First-principles data

CsCl-type FeRh; DFT-PBEsol; a-axis length: 2.975 Å; D_calc: 10.02 g cm⁻³; average nearest-neighbour interatomic distance: 2.576 Å [measured: a = 2.99 Å (B2)]
spinel CdCr2S4, (001) plane strained biaxially by -0.5%; DFT-PBE; volume per atom: 19.5 Å3/atom [measured: unstrained CdCr2S4 (Fd-3m): volume = 19.05 Å³/atom (diffraction)]
AgIn2 (Fm-3m); LAK; density of electronic states g(E) within roughly 0.2 eV on either side of the Fermi level: 0.381 states/eV per atom; avg. Fermi velocity v_F: 12.48 10⁵ m/s
Sn2Si3CGe4 (Imm2, No. 44), (001) plane strained biaxially by +2%; DFT (r2SCAN); a-axis length: 3.957 Å; b lattice parameter: 4.017 Å; unit-cell parameter c: 27.54 Å; D_calc: 4.736 g cm⁻³; average nearest-neighbour interatomic distance: 2.382 Å; minimum first-shell coordination distance d_min of C: 2.155 Å
alpha-Hf; DFT-PBE; incompressibility: 108 GPa [measured: bulk modulus = 108 GPa (hcp)]
CuNiMnO4 (Cmcm); DFT (r2SCAN); maximum site-projected spin moment: 2.730 Bohr magnetons
Au3Cu5Sn8 (Pm, No. 6); BLYP (remark: doubtful: it includes the strain energy of another functional's geometry); E_f: 0.08 eV/atom
fluorite-type SnO2; DFT-PBEsol; incompressibility: 209 GPa [measured: SnO2 (P42/mnm): bulk modulus = 205 GPa]
MnFe2Pt2Ni7 (Pmmm, No. 47); MACE-MPA-0 (machine-learned potential); E_f: -0.17 eV/atom
Hf5CuSn3 (P63/mcm, No. 193), at 8 GPa; DFT (r2SCAN); density of electronic states g(E) within roughly 0.4 eV on either side of the Fermi level: 0.635 states/eV per atom
Mg5S3Se2 (I-4m2, No. 119); DFT (r2SCAN); CBM effective mass: 0.25 m0
HfSi (Cmmm, No. 65); DFT (LDA) (remark: without LO-TO splitting); highest Γ-point phonon frequency: 322 1/cm
Sn2GeSeTe2 (P-3m1, No. 164), (10-10) plane strained biaxially by -1%; PET-MAD-S 1.6 (machine-learned potential); strain energy per atom: 1.161 meV/atom; mean in-plane stress σ_∥ (positive = tensile): -0.683 GPa
tetragonal LaOBiS2, [110] axis strained uniaxially by +1.5%; vdW-DF-cx; lowest q = 0 optical phonon frequency ν_opt (minus sign if imaginary): 22.96 1/cm
GaAlO3 (R-3, No. 148), [0001] axis strained uniaxially by -1.2%; DFT-PBE; calculated band gap: 3.81 eV [measured: GaAlO3 (alloy, R-3c): band gap = 6.45 eV (film, XPS energy-loss onset)]
γ-Nb4N3 (I4/mmm), +1% biaxial strain in the (001) plane; DFT-PBEsol; density of electronic states g(E) within roughly 0.2 eV on either side of the Fermi level: 0.412 states/eV per atom; strain energy per atom: 4.819 meV/atom; mean in-plane stress σ_∥ (positive = tensile): 6.760 GPa
CaLaAuSi3 (Amm2, No. 38), (001) plane strained biaxially by -0.75%; DFT (r2SCAN); mean in-plane stress σ_∥ (positive = tensile): -1.134 GPa
rock salt LaSb; DFT (r2SCAN); volume per atom: 35.3 Å3/atom [measured: volume = 33.93 Å³/atom (diffraction)]
LiMg2Tl (Fm-3m); PBE+D3; calculated band gap: 0.00 eV
MgZnGe2O6 (R3, No. 146), [11-20] axis strained uniaxially by -2.4%; DFT-PBEsol; strain energy per atom: 4.973 meV/atom; uniaxial stress (tension positive): -6.572 GPa
Hf2TiS6, sheet; HSEsol; electron affinity χ: 5.36 eV
Ge2Sn (P3m1, No. 156); DFT (r2SCAN); D_calc: 5.444 g cm⁻³; average nearest-neighbour interatomic distance: 2.554 Å; a-axis length: 4.233 Å; unit-cell parameter c: 10.38 Å; ⟨d⟩ from the Sn site to its 4 NNs: 2.624 Å
wurtzite SiC; DFT-PBEsol; E_f: -0.27 eV/atom [measured: SiC (phase not stated): formation enthalpy = -15 kcal/mol, or -0.325 eV/atom (298 K)]
Ag3Cu3Sn2 (Pmm2, No. 25), (001) plane strained biaxially by +1%; DFT (r2SCAN); volume per atom: 16.7 Å3/atom